We ran MS0 on Tl2WCl4Br2 in C2/m (remark: doubtful: it includes the strain energy of another functional's geometry) and found that its formation energy is -0.77 eV/atom. When Fe3PtNi4 in R-3m is calculated with HSE06, the electronic density of states near the Fermi level (within about 0.4 eV) is 0.353 states/eV per atom, the spin polarization near the Fermi level is -52.28 % and the highest spin magnetic moment among all atomic sites is 3.297 μB. As measured, MnB (Cmcm) has a saturation moment per atom of 0.77 μB (10 K, vibrating-sample magnetometry). We ran HSE06 on MnB in Cmcm and found that its magnetization M is 1.32 μ_B/atom. When a (010)-oriented Mg$_{2}$Cd$_{3}$Se$_{2}$Te$_{3}$ surface in Cm (6.7 Å thick film) is calculated with HSE06, the computed smallest direct gap is 2.656 eV. We ran HSE06 on Ca2SiGeO6 in Fm-3m and found that its Voigt–Reuss–Hill shear modulus is 149.8 GPa, its modulus of elasticity (Hill average) is 367.7 GPa, its Poisson's ratio (Voigt–Reuss–Hill average) is 0.227, its longitudinal sound speed in the polycrystalline material is 9.463 km s⁻¹, its speed of sound (shear waves, polycrystal) is 5.624 km s⁻¹ and its elastic-constant Debye temperature T$_{D}$ is 869.2 K. We ran HSE06 on the point defect B$_{C}$ in rock-salt ZrC (1/16 substitution) and found that its substitution energy E$_{sub}$ is 1.33 eV. When the point defect Zn$_{In}$ (site 1 of 3) in In$_{3}$Ga$_{3}$B$_{2}$As$_{8}$ in Pm (1/6 substitution) is calculated with PBEsol, the substitution energy E$_{sub}$ is -0.05 eV. When the point defect In$_{V}$ in HfVS$_{4}$ in P$\bar{3}$m1 (1/6 substitution) is calculated with r2SCAN+D3(BJ), the electronic density of states near the Fermi level (within about 0.4 eV) is 0.338 states/eV per atom, the spin polarization near the Fermi level is 81.55 %, the net μ$_{spin}$ per cell is 4.122 μB and the highest spin magnetic moment among all atomic sites is 1.354 μB.